When Rb2HfBr6 [I4/m] is calculated with DFT (LDA) (remark: doubtful), the effective mass of electrons is 0.98 m₀.

We ran PET-OMat-S (machine-learned potential) on Hg<sub>3</sub>ZnSe<sub>3</sub>Te [#6] and found that its volume per atom is 30.4 A^3/atom.

When SrMgPt<sub>2</sub>Al [#119] is calculated with DFT (r2SCAN), the frequency of the lowest Γ-point optical mode (negative values denote imaginary frequencies) is 92.96 cm⁻¹.

When ScPtNiIn [#119] is calculated with DFT (LDA), the electronic density of states near the Fermi level (within about 0.4 eV) is 0.592 states/eV per atom.

When Ge is calculated with DFT (LDA), the volume per atom is 22.6 A^3/atom. In experiments on it, the volume is 22.63 Å³/atom (298 K, diffraction).

When Ga<sub>2</sub>Al<sub>2</sub>N<sub>3</sub>As [#35] is calculated with hybrid DFT (HSE06), the calculated bandgap is 0.27 eV.

We ran DFT-PBEsol on BaIn2 [Imma] (+1.5% biaxial strain in the (001) plane) and found that its frequency of the lowest Γ-point optical mode (negative values denote imaginary frequencies) is 55.96 cm⁻¹.

We ran DFT-PBEsol on Ti<sub>2</sub>MoAl<sub>2</sub> [#38] and found that its frequency of the lowest Γ-point optical mode (negative values denote imaginary frequencies) is -120.0 cm⁻¹.

When Sc2PbHfO6 [R3] is calculated with hybrid DFT (HSE06), the compression modulus is 154 GPa.

We ran DFT (LDA) on SrCaCu2 [Amm2] and found that its E<sub>form</sub> is -0.02 eV/atom.

We ran DFT-PBEsol on NiSnSb [#31] and found that its E<sub>form</sub> is -0.22 eV/atom.

When SrPdH4 [Immm] (+1.5% shear strain between [001] and [100]) is calculated with hybrid DFT (HSE06), the calculated smallest valence-to-conduction band gap at the same k-point is 3.290 eV, the elastic strain energy is 0.070 meV/atom and the τ is 0.121 GPa.

We ran DFT-PBEsol on FeNi<sub>2</sub>Ag [#166] and found that its compression modulus is 177 GPa.

When Au<sub>2</sub>CuAl [#123] is calculated with PET-OMAD-S (machine-learned potential), the E<sub>form</sub> is -0.26 eV/atom.

We ran DFT (LDA) on W<sub>4</sub>Se<sub>5</sub>STe<sub>2</sub> [#1] (remark: doubtful: it includes the strain energy of another functional's geometry) and found that its mixing energy relative to W<sub>2</sub>S<sub>3</sub>Te and W<sub>2</sub>Se<sub>3</sub>Te in the Cm structure is 3.917 meV/atom.

When Pb<sub>6</sub>S<sub>3</sub>SeTe<sub>2</sub> [#12] is calculated with PET-OMat-S (machine-learned potential) (remark: without LO-TO splitting), the highest phonon wavenumber at q = 0 (without LO–TO splitting) is 176 cm⁻¹.

We ran DFT-PBEsol on YPdAuAg [#119] and found that its Debye temperature from elastic constants is 239.4 K.

When Ca2AgZn [P4/mmm] is calculated with DFT (r2SCAN), the volume per atom is 24.7 A^3/atom.

When Cs<sub>2</sub>K<sub>2</sub>BeAs<sub>2</sub> [#166] is calculated with PET-MAD-S 1.6 (machine-learned potential), the compression modulus is 16 GPa.

We ran DFT (r2SCAN) on Li2TlGaS4 [I-4] and found that its static dielectric constant ε<sub>0</sub> is 9.2.

When Mg6TiO8 [Fm-3m] (+1.5% uniaxial strain along [001]) is calculated with hybrid DFT (HSE06), the frequency of the lowest Γ-point optical mode (negative values denote imaginary frequencies) is 183.4 cm⁻¹.

We ran r²SCAN+D3(BJ) on AsP3O4F4 [P1] and found that its frequency of the lowest Γ-point optical mode (negative values denote imaginary frequencies) is 56.80 cm⁻¹.

We ran r²SCAN+D3(BJ) on SrZnC<sub>2</sub>O<sub>6</sub> [#148] ((10-10) plane strained biaxially by +1.5%) and found that its frequency of the lowest Γ-point optical mode (negative values denote imaginary frequencies) is 81.83 cm⁻¹, its one-third of the trace of the high-frequency dielectric tensor is 2.837 and its direction-averaged n(0) is 1.685.

We ran DFT-PBEsol on InAl<sub>3</sub>P<sub>4</sub> [#38] (remark: without LO-TO splitting) and found that its highest phonon wavenumber at q = 0 (without LO–TO splitting) is 431 cm⁻¹.

When Fe<sub>2</sub>NiRu<sub>5</sub> [#139] is calculated with DFT-PBEsol (remark: without LO-TO splitting), the highest phonon wavenumber at q = 0 (without LO–TO splitting) is 253 cm⁻¹.

When SrMgAg<sub>2</sub>Ga<sub>2</sub> [#164] is calculated with DFT-PBEsol, the frequency of the lowest Γ-point optical mode (negative values denote imaginary frequencies) is 67.44 cm⁻¹, the ab-plane electron-phonon resistivity at room temperature is 11.31 μΩ·cm, the e-ph resistivity at room temperature (I ∥ c) is 63.25 μΩ·cm, the λ<sub>ep</sub> is 0.417 and the electronic MFP λ<sub>e</sub> (T = 300 K) is 9.302 nm.

When MgZnGe2As4 [I-4] is calculated with DFT-PBEsol, the volume per atom is 23.5 A^3/atom.

When RbNaMg<sub>2</sub>As<sub>2</sub> [#99] is calculated with BLYP, the volume per atom is 29.1 A^3/atom.

When Mg<sub>3</sub>ZnO [#221] is calculated with r²SCAN-L, the volume per atom is 14.8 A^3/atom.

When In4Al3PAs6 [R3m] is calculated with r²SCAN+D3(BJ), the volume per atom is 25.2 A^3/atom.

We ran PET-OMAD-S (machine-learned potential) on ZnSi3 [P-6m2] (remark: without LO-TO splitting) and found that its highest phonon wavenumber at q = 0 (without LO–TO splitting) is 237 cm⁻¹.

We ran DFT (r2SCAN) on SrSiO3 [Pm-3m] (-2.4% uniaxial strain along [110]) and found that its volume per atom is 9.7 A^3/atom. When unstrained SrSiO3 (C2/c) is measured, the volume is 14.92 Å³/atom (293 K, diffraction).